DFT results

With DFT-PBEsol, we obtain for KNi₂Se₂ (No. 139) a lattice constant a of 3.875 Å, a unit-cell edge length c of 12.81 Å, a crystallographic density D_x of 5.428 g/cm³, a mean nearest-neighbour distance of 2.542 Å, a minimum first-shell coordination distance d_min of Se of 2.347 Å and a longest Se bond length in the first coordination shell of 2.347 Å. When it is measured, a = 3.91, c = 13.414 Å (tetragonal ThCr2Si2-type, powder, diffraction).
With DFT-PBE, we obtain for TaNbO₅ (No. 107) (at 4 GPa) a lattice constant a of 5.257 Å, a unit-cell edge length c of 9.451 Å, a crystallographic density D_x of 4.499 g/cm³, a mean nearest-neighbour distance of 1.898 Å, a minimum first-shell coordination distance d_min of O of 1.874 Å and a longest O bond length in the first coordination shell of 1.927 Å.
With DFT-PBEsol, we obtain for beta-Sn (at 2 GPa) a lattice constant a of 5.750 Å, a unit-cell edge length c of 3.134 Å, a crystallographic density D_x of 7.608 g/cm³, a mean nearest-neighbour distance of 2.980 Å, a minimum first-shell coordination distance d_min of Sn of 2.980 Å and a longest Sn bond length in the first coordination shell of 3.134 Å. When Sn (body-centred tetragonal, I41/amd) at ambient pressure is measured, the density is 7.28 g/cm³. When Sn (β (tetragonal), I41/amd) at ambient pressure is measured, a = 5.832, c = 3.182 Å.
Calculations on NdCoPb₄ (No. 63) with DFT-PBE yield a lattice constant a of 4.561 Å, a unit-cell parameter b of 19.49 Å and a unit-cell edge length c of 7.205 Å.
Calculations on YFeNb₂O₈ (No. 13) with PBE+U yield a lattice constant a of 5.175 Å, a unit-cell parameter b of 5.839 Å, a unit-cell edge length c of 10.98 Å and an interaxial angle β in the conventional cell of 116.5 deg.
Calculations on MoNbSe₄ (No. 187) with PBE+D3(BJ) yield a lattice constant a of 3.347 Å, a unit-cell edge length c of 12.58 Å, a crystallographic density D_x of 6.870 g/cm³, a mean nearest-neighbour distance of 2.558 Å, a minimum first-shell coordination distance d_min of Se of 2.539 Å and a longest Se bond length in the first coordination shell of 2.578 Å.
With DFT-r2SCAN, we obtain for Th₅Sn₃ (No. 193) a lattice constant a of 9.451 Å, a unit-cell edge length c of 6.482 Å, a crystallographic density D_x of 10.04 g/cm³ and a mean nearest-neighbour distance of 3.220 Å. Measurements on Th5Sn3 (P63/mcm) find a = 9.332, c = 6.477 Å (diffraction).
With DFT-PBE, we obtain for InGaAsBi (No. 25) (+2.4% biaxial strain in the (100) plane) a lattice constant a of 4.309 Å, a unit-cell parameter b of 4.581 Å, a unit-cell edge length c of 6.536 Å, a crystallographic density D_x of 6.029 g/cm³, a mean nearest-neighbour distance of 2.676 Å and a minimum first-shell coordination distance d_min of As of 2.579 Å.